| Crystal | Symmetry | System | expt. | Method | Remark | Result |
|---|---|---|---|---|---|---|
| CdHgS2 | R3m | (11-20) surface, 8.3 Å film | - | HSE06@PBE | - | calculated E$_g$^dir 1.987 eV |
| vanadium dioxide(R) | - | (001) facet, thickness t = 6.8 Å | - | LDA | - | density of states within about 0.2 eV of the Fermi energy 0.651 states/eV per atom |
| SbI$_3$Cl$_3$F$_5$ | #1 | - | - | LDA | - | calculated band gap E$_g$ 1.26 eV |
| NaNCO(11-20) | #160 | thickness t = 5.2 Å | - | PBEsol | doubtful: it includes the strain energy of another functional's geometry | surface energy γ 0.23 J m-2 |
| tungsten trioxide | #221 | neutral $\mathrm{V_{W}}$ center, tungsten-rich, 32 atoms/cell | - | PBEsol | - | formation energy 18.81 eV |
| TiTaAl$_2$ | #38 | - | - | vdW-DF | - | density of states within about 0.4 eV of the Fermi energy 0.646 states/eV per atom |
| SiO2 | I-4 | (110) surface, 6.3 Å film | SiO2 (phase not stated): mean surface energy 0.287 J/m² | SevenNet-0 (machine-learned potential) | - | surface energy γ 1.59 J m-2 |
| CuNi$_{11}$Al$_4$ | #221 | - | - | LDA | - | density of states within about 0.4 eV of the Fermi energy 0.818 states/eV per atom |
| TaCrC$_2$ | #187 | - | - | PW91 | - | density of states within about 0.2 eV of the Fermi energy 0.677 states/eV per atom; average electron speed at the Fermi level 3.490 10⁵ m/s |
| cesium oxide(11-20) | #166 | thickness t = 6.4 Å | - | PBE | - | surface energy γ 0.16 J m-2 |
| aluminum monoxycarbide | #46 | $\mathrm{As_{O}}$ center (site 2 of 2), 1 out of 8 | - | PBE | - | unit-cell edge length a 6.456 Å; b 6.395 Å; cell length c 9.460 Å; average distance from the dopant site to its 4 nearest neighbors 2.332 Å; volumetric strain based on volume per atom 5.117 % |
| Ge$_7$C | #164 | - | - | LAK | - | density of states within about 0.4 eV of the Fermi energy 0.074 states/eV per atom |
| BeNi | - | thin (110)-oriented layer, ~11 Å thick, outermost Be replaced by Zn | - | optB88-vdW | - | calculated band gap E$_g$ 0.00 eV |
| AgW3 | Fm-3m | - | - | revPBE | - | density of states within about 0.4 eV of the Fermi energy 1.023 states/eV per atom |
| ordered WGe$_{0.5}$Si$_{1.5}$ | #10 | neutral $\mathrm{Si_{Ge}}$ center, 24-atom cell, chemical potentials of the pure elements | - | revTPSS | doubtful: it includes the strain energy of another functional's geometry | formation energy -0.60 eV |
| antimony selenide | #62 | isolated sheet, 1 layer thick | Sb2Se3 (orthorhombic, Pbnm setting, Pnma): ionisation energy 5.13 eV ((100) face, XPS valence band edge and secondary electron cut-off) | PBE+rVV10L | - | ionization energy 5.19 eV |